Formula & Symmetry & Case & Method & Remark & Result & experimental value \\
\hline
InZn$_4$Pt$_3$Sr$_2$ & #21 & - & DFT (PBEsol) & - & lattice parameter a 5.875 Å; b-axis length 5.911 Å; length of lattice vector c 11.40 Å & - \\
VMg$_2$I$_6$ & #12 & 2D slab, number of layers: 1 & r²SCAN+rVV10 & - & ionization potential (IP) 5.4 eV & - \\
Pt$_3$CaSi (100) surface & #107 & 6.0 Å thick film & N12 & - & DOS within ~0.2 eV of E$_F$ 0.321 states/eV per atom & - \\
TiV4Pt5 & P4/mmm & (110) surface, 3.8 Å film & SevenNet-l3i5 (machine-learned potential) & - & surface energy per unit area 1.9 J m⁻² & - \\
Ti2RhSi2 & C2/m & (100) surface, 8.6 Å film & HSE06 hybrid DFT & - & DOS within ~0.2 eV of E$_F$ 0.285 states/eV per atom & - \\
wurtzite-derived magnesium germanium nitride & - & tin-on-germanium substitution, 1 out of 8 & DD-PBE0 & - & calculated largest E$_g$ near the Fermi energy 4.281 eV; calculated gap between the highest occupied and lowest unoccupied levels 4.281 eV & MgGeN2 (Pna21): band gap 4.28 eV (film, optical transmittance) \\
Sb3Se4 & R-3m & neutral Se vacancy (3-fold site), 49-atom cell & rVV10 & - & DOS within ~0.4 eV of E$_F$ 0.397 states/eV per atom & - \\
AgAuCdO4 & P-1 & - & r2SCAN meta-GGA & doubtful & CBM effective mass 1.94 m_0 & - \\
KMnF$_3$ (potassium manganese fluoride) & - & (100)-oriented slab, ~9 Å thick & DFT (PBEsol) & not the ground state; doubtful & calculated E$_g$ 1.4 eV & - \\
Al$_5$P$_4$Sb (010) surface & #8 & 7.9 Å thick film & HSE06 hybrid DFT & - & calculated E$_g$ 1.8 eV & - \\
GaRh$_2$V (110) surface & #123 & 7.9 Å thick film & r2SCAN meta-GGA & - & work function φ 4.7 eV & - \\
AgYMg$_2$ & #63 & neutral interstitial boron atom, 32 atoms per supercell, pure elements as reference & MACE-MPA-0 (machine-learned potential) & - & ΔE$_f$ 1.2 eV & - \\
B2 TiRu & Pm-3m & As substituting for Ti, 1 in 16 & r2SCAN meta-GGA & - & lattice parameter a 3.062 Å; average bond length at the dopant site (8 nearest neighbors) 2.645 Å; relative change in mean atomic volume -0.515 % & - \\
NiCuAg$_6$La$_4$ & #42 & - & DFT (PBEsol) & - & DOS within ~0.4 eV of E$_F$ 0.725 states/eV per atom; Γ-point frequency of the computational cell's topmost phonon branch 175.2 cm⁻¹ & - \\
MnSi$_2$ (manganese disilicide) & #139 & (001) face, 14.6 Å thick film & HSE06 hybrid DFT & - & calculated E$_g$ 0.0 eV & - \\
Pd$_7$B$_3$ & #186 & neutral vacant palladium site (site 3 of 3), supercell size: 40 atoms, chemical potential limit: Pd-rich & DFT (PBEsol) & - & ΔE$_f$ 1.6 eV & - \\